{"formula": "TeO3", "sg": "P-421c, tetragonal", "case": "2 GPa", "xc": "r2SCAN+D3(BJ)", "volume [Å³ per atom]": 11.7, "expt.": "TeO3 (R-3c) at ambient pressure: volume = 11.27 Å³/atom (diffraction)"}
{"formula": "Ir2Pd2CoNi3Si4", "sg": "Amm2", "xc": "SevenNet-0 (machine-learned potential)", "volume [Å³ per atom]": 12.6}
{"formula": "C4H10N2O4", "sg": "Pccn, orthorhombic", "case": "under biaxial strain of +1% in the (010) plane", "xc": "r2SCAN+D3(BJ)", "volume [Å³ per atom]": 8.4, "expt.": "unstrained C4H10N2O4 (Pccn): volume = 8.60 Å³/atom (293 K, diffraction)"}
{"formula": "Al8As7Sb", "sg": "I-42m", "xc": "GFN1-xTB (tight binding)", "volume [Å³ per atom]": 22.1}
{"formula": "zirconium cobalt silicide (ZrCoSi)", "sg": "Pnma, orthorhombic", "case": "under biaxial strain of +1.2% in the (010) plane", "xc": "r2SCAN+rVV10", "volume [Å³ per atom]": 14.7}
{"formula": "CdAg3 intermetallic", "sg": "P63/mmc, hexagonal", "case": "under biaxial strain of +1.5% in the (0001) plane", "xc": "DFT-PBEsol", "volume [Å³ per atom]": 17.6}
{"formula": "Ni6Ga2Cd intermetallic", "sg": "C2/m, monoclinic", "xc": "DFT-r2SCAN", "volume [Å³ per atom]": 12.1}
{"formula": "lanthanum manganese germanide (LaMnGe)", "sg": "P4/nmm, tetragonal", "case": "uniaxially strained by -1% along [001]", "xc": "BEEF-vdW", "volume [Å³ per atom]": 21.5}
{"formula": "Ca5Li2", "sg": "C2/c", "xc": "MACE-MPA-0 (machine-learned potential)", "remark": "doubtful", "volume [Å³ per atom]": 36.8}
{"formula": "bismuth iridium oxide (Bi2Ir2O7)", "sg": "Fd-3m, cubic", "case": "uniaxially strained by +0.8% along [111]", "xc": "PET-MAD-S 1.6 (machine-learned potential)", "volume [Å³ per atom]": 12.7}
{"formula": "BaNi2Ga5 intermetallic", "sg": "Immm, orthorhombic", "xc": "DFT-PBEsol", "volume [Å³ per atom]": 17.7}
{"formula": "SnO", "sg": "Pmn21", "xc": "r2SCAN+rVV10", "volume [Å³ per atom]": 18.9, "expt.": "SnO (P4/nmm): volume = 17.46 Å³/atom (diffraction)"}
{"formula": "scandium titanium oxide (Sc2Ti2O7)", "sg": "Fd-3m, cubic", "case": "8 GPa", "xc": "DFT-r2SCAN", "volume [Å³ per atom]": 10.4}
{"formula": "zirconium palladium indium phosphide (Zr2Pd2InP)", "sg": "I-42d, tetragonal", "case": "under biaxial strain of +2.25% in the (100) plane", "xc": "DFT (LDA)", "volume [Å³ per atom]": 19.2}
{"formula": "technetium palladium oxide (TcPdO4)", "sg": "P21/c, monoclinic", "case": "under biaxial strain of -1.5% in the (001) plane", "xc": "DFT-PBEsol", "volume [Å³ per atom]": 10.7}
{"formula": "Pt6CdAl", "sg": "P4/mmm", "xc": "PET-OMat-S (machine-learned potential)", "volume [Å³ per atom]": 15.8}
{"formula": "NbMn2Ga intermetallic", "sg": "Fm-3m, cubic", "case": "opposite spins on successive (001) layers", "xc": "DFT-r2SCAN", "volume [Å³ per atom]": 14.4}
{"formula": "ZnY2GeN4", "sg": "I-42m, tetragonal", "xc": "DFT (LDA)", "volume [Å³ per atom]": 14.1}
{"formula": "CH4N2O", "sg": "P-421m, tetragonal", "case": "3 GPa", "xc": "rVV10", "volume [Å³ per atom]": 8.0, "expt.": "CH4N2O (P-421m) at ambient pressure: volume = 9.11 Å³/atom (293 K, diffraction)"}
{"formula": "Ni2In-type Mn2Sn", "case": "ISPIN = 1", "xc": "DFT-r2SCAN", "volume [Å³ per atom]": 13.9, "expt.": "Mn2Sn (P63/mmc): volume = 15.48 Å³/atom (diffraction)"}
{"formula": "CS2", "sg": "P42/mnm, tetragonal", "xc": "PBEsol+D3", "volume [Å³ per atom]": 24.6}
{"formula": "potassium nickel hydride (K2NiH4)", "sg": "I4/mmm, tetragonal", "xc": "DFT-PBEsol", "volume [Å³ per atom]": 16.9}
{"formula": "Ba6InAu intermetallic", "sg": "I4/mmm, tetragonal", "xc": "r2SCAN+rVV10", "volume [Å³ per atom]": 48.8}
{"formula": "silver bismuth selenide (Ag3BiSe4)", "sg": "Pmn21, orthorhombic", "xc": "PET-OMat-S (machine-learned potential)", "volume [Å³ per atom]": 29.2}
{"formula": "HfTiSi", "sg": "P4/nmm", "xc": "MACE-MPA-0 (machine-learned potential)", "volume [Å³ per atom]": 17.8}
{"formula": "C2H3N", "sg": "P21/c, monoclinic", "case": "1.5 GPa", "xc": "r2SCAN+D3(BJ)", "volume [Å³ per atom]": 8.8, "expt.": "C2H3N (P21/c) at ambient pressure: volume = 9.72 Å³/atom (293 K, diffraction)"}
{"formula": "TaSn2", "sg": "P6422", "xc": "DFT-PBEsol", "volume [Å³ per atom]": 20.2, "expt.": "TaSn2 (Fddd): volume = 22.04 Å³/atom (diffraction)"}
{"formula": "PtSbSe", "sg": "P3m1, trigonal", "xc": "DFT-r2SCAN", "volume [Å³ per atom]": 22.1}
{"formula": "BaMgAl3 intermetallic", "sg": "I-4m2, tetragonal", "xc": "HISS", "volume [Å³ per atom]": 25.0}
{"formula": "TiAu4", "sg": "I4/m", "case": "+1.5% uniaxial strain along [110]", "xc": "HSE12", "volume [Å³ per atom]": 16.9}
{"formula": "zirconium titanium sulfide (ZrTiS4)", "sg": "P2/m, monoclinic", "case": "under biaxial strain of +1.5% in the (100) plane", "xc": "r2SCAN+D3(BJ)", "volume [Å³ per atom]": 21.3}
{"formula": "PtCuPTe2", "sg": "Cmc21, orthorhombic", "case": "under biaxial strain of +1% in the (100) plane", "xc": "PET-OMat-S (machine-learned potential)", "volume [Å³ per atom]": 22.2}